Simulation summary

* α-NbO2 (space group I41/a), at 3 GPa: HSE06 hybrid DFT average volume per atom 11.5 Å^3/atom; vs experimental value: NbO2 (I41/a) at ambient pressure: volume = 11.72 Å³/atom (diffraction)
* NiIr<sub>2</sub>Cu<sub>21</sub> (space group P2/m): r2SCAN meta-GGA average volume per atom 11.7 Å^3/atom
* Co<sub>2</sub>C (space group Pnnm), ε_[001] = -0.8%, uniaxial: SevenNet-l3i5 (machine-learned potential) average volume per atom 9.1 Å^3/atom; vs experimental value: unstrained Co2C (Pnnm): volume = 9.38 Å³/atom (diffraction)
* InAl5P2As4 (space group P3m1), -1% biaxial strain in the (0001) plane: SevenNet-0 (machine-learned potential) average volume per atom 23.1 Å^3/atom
* HfZr<sub>7</sub> (space group Immm), (100) biaxial strain, ε = -1.2%: r2SCAN meta-GGA average volume per atom 22.7 Å^3/atom
* Ca5Au4Al (space group P4/mmm): DFT (PBEsol) average volume per atom 23.2 Å^3/atom
* Cs2LiNF6 (space group Fm-3m), at 6 GPa: HSE06 hybrid DFT average volume per atom 13.7 Å^3/atom
* CaOsFeP<sub>2</sub> (space group I-4m2): vdW-DF2 (remark: doubtful: it relaxed to a cell whose proportions differ from the given one's by over 8%) average volume per atom 17.6 Å^3/atom
* C<sub>5</sub>H<sub>10</sub>N<sub>2</sub>O<sub>2</sub> (space group C2/c): HSE06+D3 average volume per atom 7.5 Å^3/atom
* In<sub>2</sub>Ga<sub>3</sub>As<sub>3</sub>Sb<sub>2</sub> (space group R3m): r2SCAN meta-GGA average volume per atom 27.6 Å^3/atom
* β-V2O5 (space group P21/m): rev-vdW-DF2 average volume per atom 11.5 Å^3/atom; vs experimental value: V2O5 (Pmmn): volume = 12.65 Å³/atom (diffraction)
* BaMg<sub>6</sub>Ag<sub>2</sub>Au<sub>2</sub> (space group Amm2): r2SCAN meta-GGA average volume per atom 22.1 Å^3/atom
* RhCo<sub>5</sub> (space group P-62m): r²SCAN+rVV10 average volume per atom 11.2 Å^3/atom
* Hg<sub>7</sub>O<sub>3</sub>Cl<sub>2</sub> (space group Pbcm), (001) biaxial strain, ε = -2%: r2SCAN meta-GGA average volume per atom 22.7 Å^3/atom; vs experimental value: unstrained Hg7O3Cl2 (Pbcm): volume = 22.09 Å³/atom (diffraction)
* InGa<sub>2</sub>Al<sub>3</sub>As<sub>6</sub> (space group P3m1): HSE06 hybrid DFT average volume per atom 23.7 Å^3/atom
* HfNi<sub>4</sub>Cd (space group F-43m): r2SCAN meta-GGA average volume per atom 13.1 Å^3/atom
* MgCd<sub>3</sub>Te<sub>4</sub> (space group I-42m): r2SCAN meta-GGA average volume per atom 34.9 Å^3/atom
* Ti4Si3Ge (space group P2/m), +1.5% uniaxial strain along [100]: DFT (PBEsol) average volume per atom 14.7 Å^3/atom
* AuCd<sub>4</sub> (space group I4/mmm): DFT (PBEsol) average volume per atom 19.8 Å^3/atom
* Ru<sub>7</sub>Rh<sub>2</sub>Ni (space group P3m1): r2SCAN meta-GGA average volume per atom 13.3 Å^3/atom
* MnCo<sub>3</sub>Pt<sub>2</sub>Ni<sub>2</sub> (space group P-4m2), under 8 GPa pressure: DFT (PBEsol) average volume per atom 11.5 Å^3/atom
* LuCuCoP<sub>2</sub> (space group I-4m2): mBEEF average volume per atom 13.4 Å^3/atom
* SnHfMoS<sub>6</sub> (space group P3m1), under 4 GPa pressure: r²SCAN+rVV10 average volume per atom 19.4 Å^3/atom
* TiSnPt2S8 (space group P2/m): DFT-LDA (remark: doubtful: it relaxed to a cell whose proportions differ from the given one's by over 8%) average volume per atom 18.2 Å^3/atom
* La2Pd4GaAl3 (space group P-4m2), -1.2% uniaxial strain along [001]: r²SCAN+SOC average volume per atom 19.7 Å^3/atom
* Pu<sub>3</sub>Sn (space group P4mm): DFT (PBEsol) average volume per atom 23.5 Å^3/atom
* VO<sub>2</sub>(R): BEEF-vdW average volume per atom 10.1 Å^3/atom; vs experimental value: volume = 9.77 Å³/atom (diffraction)
* LaNiGaSi (space group Cmcm): HSE06 hybrid DFT average volume per atom 18.8 Å^3/atom
* Mo (space group Im-3m), ε_[001] = +1.2%, uniaxial: DFT (PBEsol) average volume per atom 15.4 Å^3/atom; vs experimental value: unstrained Mo (Im-3m): volume = 15.58 Å³/atom (diffraction)
* HfTi<sub>4</sub>S<sub>10</sub> (space group P-3m1), (0001) biaxial strain, ε = -1.5%: r²SCAN+D3(BJ) average volume per atom 19.2 Å^3/atom
* SnGe<sub>3</sub> (space group P-4m2): DFT (PBEsol) average volume per atom 25.7 Å^3/atom
* HgZn<sub>3</sub>S<sub>2</sub>Se<sub>2</sub> (space group R3m): r2SCAN meta-GGA average volume per atom 22.6 Å^3/atom